Simulation summary

## BeZnSeTe (Pmm2), +0.5% strain applied along the [001] axis
r²SCAN results
unit cell dimension a: 3.972 Å
lattice parameter b: 4.003 Å
c-axis lattice parameter: 5.713 Å
D_calc: 5.136 g/cm^3
average nearest-neighbour interatomic distance: 2.387 Å
minimum first-shell distance around Zn: 2.465 Å

## InAl2NAs2 (Cm), at 4 gigapascals
r²SCAN results
unit cell dimension a: 12.54 Å
lattice parameter b: 3.691 Å
c-axis lattice parameter: 5.238 Å
D_calc: 4.960 g/cm^3
average nearest-neighbour interatomic distance: 2.129 Å
minimum first-shell distance around N: 1.873 Å

## LaScSb (P4/nmm)
r²SCAN results
unit cell dimension a: 4.499 Å
c-axis lattice parameter: 8.511 Å
D_calc: 5.892 g/cm^3
average nearest-neighbour interatomic distance: 3.147 Å
mean separation ⟨d⟩ between lanthanum and its 5 closest neighbors: 3.334 Å

## LaAgCdSb2 (P3m1), at 4 gigapascals
HSE06 results
unit cell dimension a: 4.604 Å
c-axis lattice parameter: 7.341 Å
D_calc: 7.427 g/cm^3
average nearest-neighbour interatomic distance: 2.875 Å
minimum first-shell distance around Cd: 2.815 Å
maximum distance from Cd to its first-shell neighbors: 2.835 Å

## TaMo5 (P2/m), -2% strain applied along the [100] axis
r²SCAN results
unit cell dimension a: 4.393 Å
lattice parameter b: 4.531 Å
c-axis lattice parameter: 5.263 Å
D_calc: 11.53 g/cm^3
average nearest-neighbour interatomic distance: 2.703 Å
minimum first-shell distance around Ta: 2.728 Å

## GaAl3N4 (R3m), at 12 gigapascals
r²SCAN results
unit cell dimension a: 3.059 Å
c-axis lattice parameter: 29.98 Å
D_calc: 4.237 g/cm^3
average nearest-neighbour interatomic distance: 1.862 Å
minimum first-shell distance around Al: 1.848 Å
maximum distance from Al to its first-shell neighbors: 1.869 Å

## beta-AgAlO2, +1.5% strain applied along the [001] axis
r²SCAN results
unit cell dimension a: 5.366 Å
lattice parameter b: 6.923 Å
c-axis lattice parameter: 5.499 Å
D_calc: 5.425 g/cm^3
average nearest-neighbour interatomic distance: 1.908 Å
minimum first-shell distance around O: 1.759 Å
expt.: AgAlO2 (Pna21): a = 5.431, b = 6.98, c = 5.375 Å (diffraction, on the paper's own axes)

## YSc5WO12 (P1), +1% biaxial strain in the (001) plane
r²SCAN results
unit cell dimension a: 6.120 Å
lattice parameter b: 6.216 Å
c-axis lattice parameter: 6.167 Å
D_calc: 5.093 g/cm^3
average nearest-neighbour interatomic distance: 2.012 Å
minimum first-shell distance around O: 1.906 Å

## Zr2AgAuZn2 (P-6m2), at 7.5 gigapascals
r²SCAN results
unit cell dimension a: 4.485 Å
c-axis lattice parameter: 5.771 Å
D_calc: 10.21 g/cm^3
average nearest-neighbour interatomic distance: 2.679 Å
minimum first-shell distance around Ag: 2.589 Å
maximum distance from Ag to its first-shell neighbors: 2.970 Å

## wurtzite AlAs (P63mc), -2.4% strain applied along the [0001] axis
r²SCAN results
unit cell dimension a: 4.023 Å
c-axis lattice parameter: 6.429 Å
D_calc: 3.756 g/cm^3
average nearest-neighbour interatomic distance: 2.435 Å
minimum first-shell distance around As: 2.435 Å
maximum distance from As to its first-shell neighbors: 2.450 Å
expt.: unstrained AlAs (zincblende, F-43m): density = 3.7 g/cm³ (298 K)

## zircon-type HfSiO4, +1% strain applied along the [001] axis
HSE06 results
unit cell dimension a: 6.571 Å
c-axis lattice parameter: 6.019 Å
D_calc: 6.915 g/cm^3
average nearest-neighbour interatomic distance: 1.707 Å
minimum first-shell distance around Si: 1.625 Å
maximum distance from Si to its first-shell neighbors: 1.625 Å
expt.: unstrained HfSiO4 (hafnon, I41/amd): a = 6.57, c = 5.96 Å, density = 6.976 g/cm³ (X-ray)

## NbV2B6 (P6/mmm)
r²SCAN results
unit cell dimension a: 5.248 Å
c-axis lattice parameter: 3.136 Å
D_calc: 5.765 g/cm^3
average nearest-neighbour interatomic distance: 1.917 Å

## In2AlGaP2Sb2 (Cm), (010) in-plane biaxial strain of -0.8%
HSE06 results
unit cell dimension a: 14.04 Å
lattice parameter b: 4.257 Å
c-axis lattice parameter: 7.295 Å
D_calc: 4.888 g/cm^3
average nearest-neighbour interatomic distance: 2.496 Å
minimum first-shell distance around Sb: 2.630 Å

## CaIn2O4 (Cmcm), +0.5% biaxial strain in the (100) plane
HSE06 results
unit cell dimension a: 3.190 Å
lattice parameter b: 10.61 Å
c-axis lattice parameter: 10.51 Å
D_calc: 6.231 g/cm^3
average nearest-neighbour interatomic distance: 2.171 Å
minimum first-shell distance around Ca: 2.293 Å

## Rb2SeCl4IBr (I4mm), (110) in-plane biaxial strain of -1.2%
r²SCAN results
unit cell dimension a: 7.482 Å
c-axis lattice parameter: 10.14 Å
D_calc: 3.501 g/cm^3
average nearest-neighbour interatomic distance: 2.750 Å
minimum first-shell distance around Se: 2.418 Å
maximum distance from Se to its first-shell neighbors: 2.755 Å

## CdZn2STe2 (I-4m2), -1.5% strain applied along the [001] axis
HSE06 results
unit cell dimension a: 4.294 Å
c-axis lattice parameter: 17.91 Å
D_calc: 5.336 g/cm^3
average nearest-neighbour interatomic distance: 2.566 Å
minimum first-shell distance around Cd: 2.788 Å
maximum distance from Cd to its first-shell neighbors: 2.788 Å